Computed values

Cu2HPSe4 (P1) | HSE06 hybrid DFT | calculated direct gap Eg,dir: 1.683 eV
InSiTe3 (P-31m), +1% biaxial strain in the (0001) plane | HSE06+D3 | atomic volume: 31.8 Å^3/atom
AgRbLi2Te2 (P4mm) | r2SCAN meta-GGA | heat of formation: -0.85 eV/atom
LaPtSnSi (Cmcm) | r2SCAN meta-GGA | heat of formation: -1.06 eV/atom
CaCu6Ga2 (P4/mmm) | HSE06 hybrid DFT | DOS within ~0.2 eV of EF: 0.315 states/eV per atom
MgCdScN (Pm), Pm order with 33% unlike pairs | HSE06 hybrid DFT (remark: doubtful: it includes the strain energy of another functional's geometry) | energy relative to the ordered P2/m structure: -14.26 meV/atom
cubic InN, at 15 GPa | vdW-DF-C09 | atomic volume: 14.5 Å^3/atom [experiment: InN (P63mc) at ambient pressure: volume 15.39 Å³/atom (diffraction)]
Zr3AlN (Cmcm) | DFT (PBEsol) | atomic volume: 17.1 Å^3/atom
HIrS2 (Pmn21) | revPBE0 | calculated bandgap energy: 2.50 eV
Ta2Ni3PdAu2 (I212121) | HISS | DOS within ~0.4 eV of EF: 0.445 states/eV per atom
CaGa4O7 (C2/c) | r2SCAN50 | calculated bandgap energy: 7.83 eV
Mn2Cu9Sb (P4/mmm), at 4.5 GPa | PBEsol+SOC | total magnetic moment per atom: 0.68 μB per atom
Sr4BaS5 (I4/mmm) | DFT-LDA | hole conductivity effective mass (directional harmonic mean): 0.490 m_e
Ca2SnO4 (Pbam), +3% biaxial strain in the (001) plane | HSE06 hybrid DFT | maximum first-shell bond length around calcium: 2.866 Å | (001) out-of-plane strain: -1.452 %
MgRh4CoGa2 (P4/mmm), +3.6% shear strain between [001] and [110] | HSE06 hybrid DFT | total magnetic moment per atom: 0.40 μB per atom
Rh4NiCu5 (P3m1) | DFT (PBEsol) (remark: doubtful) | total magnetic moment per atom: 0.10 μB per atom
Ruddlesden–Popper K3Cd2F7 (I4/mmm) | r2SCAN meta-GGA | atomic volume: 17.7 Å^3/atom
Cs2TiBr4I2 (Immm) | DFT (PBEsol) | atomic volume: 35.9 Å^3/atom
Sr5Ga5Sn (P-6m2) | DFT (PBEsol) | heat of formation: -0.52 eV/atom
AlB2-type CrB2 | PET-OMat-S (machine-learned potential) | lowest zone-center optical phonon frequency (negative if imaginary): 398.5 cm⁻¹
LaCrC2 (Amm2), at 2 GPa | DFT (PBEsol) | mean Fermi speed: 2.253 10⁵ m/s | DOS spin polarization near EF: 2.52 % | largest atomic spin magnetic moment: 1.396 μ_B | magnetocrystalline anisotropy energy (MAE, easy axis positive): -0.028 meV/atom | magneto-crystalline anisotropy energy (MAE) per volume (positive values favour an easy axis): -0.325 MJ/m³ | orbital magnetic moment of the most magnetic element: -0.009 μ_B
LiAg3 (Pm-3m) | MACE-MPA-0 (machine-learned potential) | atomic volume: 17.3 Å^3/atom
Pd2Si3Ge (Pn-3m) | r2SCAN+rVV10 (remark: doubtful: it includes the strain energy of another functional's geometry) | heat of formation: -0.13 eV/atom
Cr2AsTe6 (P-31m) | DFT (PBEsol) | ρ: 6.905 g/cm^3 | mean nearest-neighbor separation: 2.676 Å | lattice parameter a: 6.833 Å | unit-cell edge length c: 5.618 Å | avg. NN distance at the As site (6 neighbors): 2.834 Å
Ag2SbInTe4 (C2) | r2SCAN meta-GGA | calculated direct gap Eg,dir: 1.107 eV
In3GaO (Pm-3m) | WC | atomic volume: 21.2 Å^3/atom
Ti2MnFePd2Al2 (P-4m2) | DFT (PBEsol) | DOS within ~0.2 eV of EF: 0.434 states/eV per atom | DOS spin polarization near EF: 26.03 % | largest atomic spin magnetic moment: 0.983 μ_B | magnetocrystalline anisotropy energy (MAE, easy axis positive): -0.002 meV/atom | magneto-crystalline anisotropy energy (MAE) per volume (positive values favour an easy axis): -0.021 MJ/m³ | orbital magnetic moment of the most magnetic element: 0.015 μ_B
K2O (R-3m) | SevenNet-0 (machine-learned potential) | elastic stiffness constant C11: 27.00 GPa | elastic stiffness constant C12: 5.42 GPa | elastic stiffness constant C13: 0.00 GPa | elastic stiffness constant C33: -0.01 GPa | elastic stiffness constant C44: 0.00 GPa
La18Ir3CoNi2 (P-1), at 6 GPa | MACE-MPA-0 (machine-learned potential) | atomic volume: 27.6 Å^3/atom
AgSnGe2Te4 (P2/m), +1.5% uniaxial strain along [010], other dimensions held | DFT (PBEsol) | DOS within ~0.2 eV of EF: 0.443 states/eV per atom | E_strain: 1.692 meV/atom | longitudinal stress in uniaxial tension (+) or compression (−): 1.334 GPa
TaMo6 (I4/mmm) | r2SCAN+SOC | DOS within ~0.2 eV of EF: 0.441 states/eV per atom
CuCN (R3m) | r2SCAN+rVV10 | conduction-band effective mass: 0.50 m_e